Calculations on alpha-Li2O with optB88-vdW yield a shear modulus (Hill average) of 70.84 GPa, a Young's modulus (Hill average) of 165.2 GPa, an elastic constant C11 of 205.1 GPa, an elastic constant C12 of 21.25 GPa and an elastic constant C44 of 59.46 GPa. Experimentally, Li2O (Fm-3m) has a Young's modulus of 140 GPa (ceramic), a C11 of 202 GPa (300 K, inelastic neutron scattering), a C12 of 25 GPa and a C44 of 59 GPa (300 K, inelastic neutron scattering).

With r²SCAN+rVV10, we obtain for MnWS2Se2 (P-3m1, #164) an energy of formation of -0.60 eV per atom.

Calculations on GdNiBi2 (P4/nmm, #129) with MGGAC yield a net moment of 1.78 μB per atom.

Calculations on In4Bi (C2/m, #12) with PET-OMAD-S (machine-learned potential) yield an energy of formation of 0.00 eV per atom.